{"compound": "PbSeO3", "system": "sheet, -1.5% biaxial strain in its plane", "method": "PBEsol", "ionization potential (IP) [eV]": 6.0}
{"compound": "monoclinic O8SiTi2W", "space_group": "#6", "method": "SCAN", "N(E) within ~0.4 eV of E_F [states/eV per atom]": 0.323}
{"compound": "hexagonal S4VW", "space_group": "#187", "method": "PBE+D3(BJ)", "crystallographic density D_x [g/cc]": 5.935, "mean distance to the closest neighbouring atom [Å]": 2.373, "lattice constant a [Å]": 3.146, "c-axis lattice parameter [Å]": 11.85, "average V-site bond length (6 nearest neighbors) [Å]": 2.342}
{"compound": "hexagonal O2Si", "space_group": "#180", "system": "under an applied pressure of 4 GPa", "method": "non-SCC DFTB (tight binding)", "enthalpy with the P41212 phase taken as zero [meV per atom]": 22.83}
{"compound": "OSn", "system": "isolated sheet", "method": "PBEsol", "ionization potential (IP) [eV]": 5.5}
{"compound": "HfZrTi2O8", "space_group": "Pm", "method": "r2SCAN", "calculated minimum direct band gap [eV]": 3.327}
{"compound": "cubic CaO3Zr", "method": "PBE", "calculated minimum direct band gap [eV]": 3.635}
{"compound": "orthorhombic CGeSiSn", "space_group": "#25", "method": "PBEsol", "remark": "doubtful: it includes the strain energy of another functional's geometry", "formation energy from the elements [eV atom⁻¹]": 0.4}
{"compound": "TaVC2", "space_group": "P-6m2", "method": "PBEsol", "crystallographic density D_x [g/cc]": 9.024, "mean distance to the closest neighbouring atom [Å]": 2.066, "lattice constant a [Å]": 3.579, "c-axis lattice parameter [Å]": 4.246, "average V-site bond length (4 nearest neighbors) [Å]": 2.080}
{"compound": "β-NaFeO2-type GaLiSe2", "experiment": "volume 22.98 Å³/atom (diffraction)", "method": "PBEsol", "average volume per atom [Å³/atom]": 23}
{"compound": "monoclinic CoGe4Pt3", "space_group": "#6", "system": "+2.25% biaxial strain parallel to (001), zero out-of-plane strain", "method": "PBE", "calculated bandgap energy [eV]": 0.0}
{"compound": "trigonal AlGa2N3", "space_group": "#156", "system": "uniaxial strain ε = +1.5% along [11-20]", "method": "LDA", "average volume per atom [Å³/atom]": 11}
{"compound": "Ge2Si", "space_group": "C2/m", "system": "+1% biaxial strain in the (001) plane, other dimensions held", "method": "GW (G₀W₀@PBEsol)", "calculated minimum direct band gap [eV]": 1.458}
{"compound": "orthorhombic ClO4PSn2", "space_group": "#40", "system": "biaxial ε_∥ = +0.8%, (001) plane", "experiment": "ClO4PSn2 (Ama2): a = 13.52, b = 8.673, c = 4.74 Å (diffraction, on the paper's own axes)", "method": "PBEsol", "lattice constant a [Å]": 13.18, "length of lattice vector b [Å]": 8.963, "c-axis lattice parameter [Å]": 4.730, "crystallographic density D_x [g/cc]": 4.372, "mean distance to the closest neighbouring atom [Å]": 1.888, "minimum distance from O to its nearest neighbors [Å]": 1.539}
{"compound": "SiGe", "space_group": "P63mc", "method": "PBE", "remark": "doubtful: the gap is so narrow that the bands may be inverted", "effective mass of electrons [m0]": 0.25}
{"compound": "monoclinic ordered Si0.5Sn0.5", "space_group": "#12", "method": "r2SCAN", "average volume per atom [Å³/atom]": 27}
{"compound": "trigonal CrMoN2", "space_group": "#156", "system": "uniaxial strain ε = -3% along [1-100]", "method": "PET-OMat-S (machine-learned potential)", "average volume per atom [Å³/atom]": 9}
{"compound": "Al2AsP", "space_group": "P21/m", "method": "PET-MAD-S 1.6 (machine-learned potential)", "lowest zone-center optical phonon frequency (negative if imaginary) [cm-1]": 54.19}
{"compound": "PbSb2O6-type CaO6Sb2", "system": "uniaxial strain ε = +0.75% along [1-100]", "method": "PBEsol", "mean lateral strain ε_lat [%]": -0.266}
{"compound": "In6AlP3Sb4", "space_group": "R3m", "system": "at 1 GPa", "method": "HSE03", "calculated bandgap energy [eV]": 0.0}
{"compound": "monoclinic ordered CoGe0.25Si0.75", "space_group": "#4", "method": "r2SCAN", "average volume per atom [Å³/atom]": 12}
{"compound": "rhombohedral Ca2O", "space_group": "#166", "method": "PBE+D3", "N(E) within ~0.2 eV of E_F [states/eV per atom]": 0.262, "mean Fermi speed [10⁵ m/s]": 2.450}
{"compound": "tetragonal FeNi3PdPt3", "space_group": "#115", "method": "PBE", "average volume per atom [Å³/atom]": 13}
{"compound": "2H-CuO2Sc", "space_group": "#194", "experiment": "volume 12.78 Å³/atom (11 K, diffraction)", "method": "PBE", "average volume per atom [Å³/atom]": 13}
{"compound": "tetragonal BiCs2I6Na", "space_group": "#123", "system": "P4/mmm atomic arrangement with 33% mixed pairs", "method": "PBE+D3", "average volume per atom [Å³/atom]": 48}
{"compound": "1T-Se2Sn", "space_group": "#164", "system": "uniaxial strain ε = -1.5% along [1-100]", "method": "revPBE+D3(BJ)", "remark": "without LO-TO splitting", "highest phonon wavenumber at q = 0 (without LO–TO splitting) [cm-1]": 245}
{"compound": "cubic CMn3Zn2", "space_group": "#213", "method": "PBE", "maximum local spin moment [μB]": 1.910}
{"compound": "NaCl-type CsF", "experiment": "CsF (Fm-3m): highest zone-centre phonon 127 cm⁻¹ (film, far-infrared transmission)", "method": "r2SCAN", "remark": "without LO-TO splitting", "highest phonon wavenumber at q = 0 (without LO–TO splitting) [cm-1]": 124}
{"compound": "LuYCo4", "space_group": "F-43m", "system": "+1% uniaxial strain along [110]", "method": "PET-OMat-S (machine-learned potential)", "average volume per atom [Å³/atom]": 15}
{"compound": "Ag4CuAl5", "space_group": "P-6m2", "system": "+2.25% shear strain between [11-20] and [0001]", "method": "PBEsol", "N(E) within ~0.2 eV of E_F [states/eV per atom]": 0.261, "energy relative to the unstrained structure [meV per atom]": 1.048, "stress in shear [GPa]": 0.927}
{"compound": "monoclinic O8TaTiV2", "space_group": "#8", "method": "PBEsol", "minimum distance from O to its nearest neighbors [Å]": 1.739, "longest O bond length in the first coordination shell [Å]": 2.165}
{"compound": "ordered W0.5Mo0.5Se2", "system": "isolated sheet", "method": "revPBE", "remark": "doubtful", "effective mass of electrons [m0]": 0.50}